Computed values

1. Ba4MgSn4Sr3 (Pm, No. 6): MGGAC computed band gap 0.60 eV
2. S5Sn6 (C2/m, No. 12), -0.8% [001] uniaxial strain: MVS computed band gap 0.00 eV
3. BiMg2O6Sc (R3, No. 146): MS0 computed band gap 2.34 eV
4. C10H6As4Te4 (Fmmm, No. 69): HISS computed band gap 0.99 eV
5. CaIn5O8 (F-43m, No. 216), at p = 10 GPa: HSE06 computed band gap 0.00 eV
6. La3SnN2 (I4/mmm): M06-SX computed band gap 0.00 eV
7. Pt2TaTi5 (P-4m2, No. 115): HSE06 computed band gap 0.00 eV
8. cubic niobium carbide: AM05 computed band gap 0.00 eV [experiment: band gap = 0 eV (a metal, no gap)]
9. AgAlGeS4 (C2): LDA computed band gap 1.39 eV
10. CaGaAsO (P63mc): HISS computed band gap 2.83 eV
11. tantalum disulfide (Fmm2, No. 42), cell parameters taken from TaSe2: HSE12 computed band gap 0.00 eV
12. Co9FePt2 (P3m1, No. 156): HSE06 (remark: doubtful: the cell isn't fully relaxed) computed band gap 0.00 eV
13. HfCoSi (R-3m), on the lattice of VCoSi: optB86b-vdW computed band gap 0.00 eV
14. AgAuCl4 (C2/m), +3% uniaxial strain along [001]: r²SCANh computed band gap 1.52 eV
15. HfZrPtSe6 (Cm): rVV10 computed band gap 0.59 eV
16. Mo3Nb2Se10 (Cm, No. 8), -3.6% biaxial strain parallel to (001): GFN1-xTB (tight binding) (remark: doubtful: it relaxed to a cell whose proportions differ from the given one's by over 8%) computed band gap 0.00 eV